Computed values

Within DFT-PBEsol, In2Ga3As5 [Cm, monoclinic] is found to have an atomic volume of 25 Å3/atom.
Within TPSS, In5GaAs6 [Cm] is found to have an atomic volume of 28 Å3/atom.
Within DFT-PBEsol, Ga4AsN3 [P-43m, cubic] is found to have an atomic volume of 14 Å3/atom.
Experimentally, NbO2 (I41/a) has a volume of 11.69 Å³/atom (diffraction). niobium dioxide [C2/m, monoclinic] was studied in DFT-PBEsol, where its atomic volume equals 13 Å3/atom.
Measurements on Mg3Au (P-3c1) find a volume of 19.96 Å³/atom (diffraction). Within EAM (force field), Mg3Au [P-3c1, trigonal] is found to have an atomic volume of 22 Å3/atom.
HfTa2C3 [I4/mmm, tetragonal] was studied in PET-OMAD-S (machine-learned potential), where its atomic volume equals 11 Å3/atom.
HfSn3S8 [P-3m1] was studied in r²SCAN+D3(BJ), where its atomic volume equals 23 Å3/atom.
In experiments on SiO2 (P63/mmc), the volume is 15.23 Å³/atom (diffraction). Within DFT (LDA), beta-tridymite SiO2 [P63/mmc] is found to have an atomic volume of 17 Å3/atom.
Mg3STe2 [C2/m, monoclinic] was studied in DFT-PBEsol, where its atomic volume equals 23 Å3/atom.
As measured, RuTe2 (Pa-3) has a volume of 21.75 Å³/atom (diffraction). cubic ruthenium ditelluride was studied in DFT-PBEsol, where its atomic volume equals 22 Å3/atom.
GaInS3 [R-3, rhombohedral] was studied in PBEsol+D3(BJ), where its atomic volume equals 20 Å3/atom.
B2NP [R3m] was studied in PET-OMat-S (machine-learned potential), where its atomic volume equals 9 Å3/atom.